Experimentally, ZnTe (F-43m) has an electronic permittivity of 7.28.
Q: What does HSE06 with independent particles give for wurtzite ZnTe [P63mc]?
A: The electronic dielectric constant ε∞ (HSE06, IPA) is 6.90 and the HSE06 absorption coefficient at 248 nm is 120.09 per μm.

Task: estimate the HSE06 result for Ba(BF4)F [P21/m].
Answer: theoretical minimum direct band gap 10.02 eV and theoretical band gap including spin-orbit coupling 9.96 eV

Task: estimate the r2SCAN result for Y3GaS6 [Cmc21].
Answer: formation energy per atom -2.0 eV/atom

When MgZn2Se3 (alloy, P63mc) is measured, the thermal conductivity is 2.287 W/(m K) (295 K, photopyroelectric calorimetry).
Q: What does Boltzmann equation in r2SCAN give for MgZn2Se3 [Cc]?
A: The ratio of maximum to minimum directional lattice thermal conductivity at 300 K from the Boltzmann transport equation with the r2SCAN functional is 1.15, the 300 K lattice thermal conductivity (LTC) in the lowest-κ direction from r2SCAN Boltzmann transport calculations is 10.70 W/m-K, the mean relative phonon linewidth at 300 K (BTE, r2SCAN) is 0.80 %, the average lattice thermal conductivity at 300 K from the Boltzmann transport equation with r2SCAN is 11.43 W/m-K and the average lattice thermal conductivity at 300 K for a grain size of 20 nm (r2SCAN) is 2.61 W/m-K.

Q: What does r2SCAN, from the elastic constants give for CuMgVO4 [Cmcm]?
A: The longitudinal sound velocity vl (polycrystalline average) is 6.78 km s⁻¹, the polycrystalline shear wave velocity vs is 3.50 km s⁻¹ and the θD from the elastic constants Cij is 523 K.

Q: What does HSE06 with independent particles, at long wavelengths give for RhBO3 [R-3c] (wavelength: 589)?
A: The HSE06 independent-particle refractive index in the long-wavelength limit is 2.214 and the long-wavelength birefringence in the independent-particle approximation with HSE06 bands is 0.082.

Task: estimate the HSE06 result for AlGeO3 [P-31m].
Answer: formation energy per atom -2.3 eV/atom

Task: estimate the r2SCAN result for the (10-10) surface of WB4 [P63/mmc].
Answer: surface energy γ 3.0 J/m^2

Q: What does r2SCAN give for CdGa4As4S (11-20) [R3m]?
A: The E_vac − E_VBM is 5.3 eV.

Q: What does r2SCAN give for ErCu4Ge2 [P42/mnm]?
A: The average volume per atom is 15 Å³/atom.

Task: estimate the r2SCAN result for CuGe12Si16P3 [P1].
Answer: net magnetic moment μ 0.0 μB per atom

Q: What does r2SCAN give for the (116) surface of Ag2CdGeTe4 [I-42m] (remark: perhaps lowered by a distortion)?
A: The surface energy γ is 0.3 J/m^2.